Computed values

As measured, LiNbO3 (R3c) has a formation enthalpy of -1338 kJ/mol. paraelectric LiNbO3 was studied in r2SCAN meta-GGA, where its formation energy from the elements equals -2.76 eV atom⁻¹.
SrAg4As2 in R-3m was studied in r2SCAN meta-GGA, where its formation energy from the elements equals -0.38 eV atom⁻¹.
NaBi(CO3)2 in C2/c was studied in HSE06 hybrid DFT, where its formation energy from the elements equals -1.50 eV atom⁻¹.
AcF3 in P63/mmc was studied in r²SCAN+rVV10, where its formation energy from the elements equals -4.61 eV atom⁻¹.
Within r2SCAN meta-GGA, LaIrGa in I41md is found to have a formation energy from the elements of -0.81 eV atom⁻¹.
YTe2 in P4/nmm was studied in vdW-DF-cx, where its formation energy from the elements equals -1.24 eV atom⁻¹.
Measurements on CaO (Fm-3m) find a formation enthalpy of -635 kJ/mol (298 K, Kubaschewski thermochemical tables). Within r²SCAN+rVV10, CaO in F-43m is found to have a formation energy from the elements of -3.00 eV atom⁻¹.
MgHfSb in I4/mmm was studied in r2SCAN meta-GGA, where its formation energy from the elements equals -0.48 eV atom⁻¹.